First-principles data

Crystal & Space group & Theory & Average volume per atom [A^3/atom] & experiment \\
\hline
orthorhombic La$_{5}$Pt$_{6}$ & Cmmm & DFT (r2SCAN) & 24.8 & - \\
monoclinic CaLaCrTiO$_{6}$ & Pc & r²SCAN+U & 11.5 & - \\
cubic Rb$_{2}$LiScF$_{6}$ & Fm$\bar{3}$m & DFT (r2SCAN) & 14.3 & - \\
pyrite-type NiAs$_{2}$ & - & DFT (r2SCAN) & 15.8 & volume 16.01 Å³/atom (diffraction) \\
monoclinic ZnCrO(AsO$_{4}$) & C2/c & r²SCAN+U & 12.0 & - \\
orthorhombic ThCrB$_{4}$ & Pbam & DFT (r2SCAN) & 10.8 & volume 10.76 Å³/atom (diffraction) \\
tetragonal AcVO$_{4}$ & I4$_{1}$/amd & r²SCAN+U & 16.4 & - \\
tetragonal CuCr$_{2}$O$_{4}$ & I4$_{1}$/amd & r²SCAN+U+rVV10 & 10.1 & volume 10.13 Å³/atom (295 K, diffraction) \\
cubic RuBe$_{2}$ & Fd$\bar{3}$m & DFT (r2SCAN) & 9.5 & - \\
B1 BaS & - & DFT (r2SCAN) & 33.1 & volume 32.58 Å³/atom (diffraction) \\
Fe3Pd5 & Cmmm & DFT (r2SCAN) & 14.1 & - \\
orthorhombic HfTi$_{2}$N & Cmmm & DFT (r2SCAN) & 14.8 & - \\
tetragonal Mo$_{3}$Si$_{4}$ & I4/mmm & DFT (r2SCAN) & 13.7 & - \\
tetragonal ordered Cs$_{0.5}$K$_{0.5}$OH & I4/mcm & r²SCAN+rVV10 & 16.3 & - \\
orthorhombic Ba$_{2}$Sb$_{2}$O$_{7}$ & Imma & DFT (r2SCAN) & 14.9 & - \\
MgAs2 & I4122 & DFT (r2SCAN) & 24.1 & - \\
rhombohedral Na$_{2}$(BH$_{4}$)F & R3m & DFT (r2SCAN) & 9.7 & - \\
inverse Heusler Mn2RuSi & F-43m & DFT (r2SCAN) & 12.2 & - \\
hexagonal Na$_{2}$LiP & P6$_{3}$/mmc & r²SCAN+rVV10 & 19.8 & - \\
TaVO4 & I41md & r²SCAN+U & 11.1 & - \\
SrHfO3 & Pnma & DFT (r2SCAN) & 13.7 & - \\
NaLaNb2O7 & I-4m2 & DFT (r2SCAN) & 14.7 & - \\
trigonal Fe$_{2}$Ni$_{7}$ & P$\bar{3}$1m & DFT (r2SCAN) & 10.8 & - \\
Y4MgS7 & Cm & r²SCAN+rVV10 & 21.9 & - \\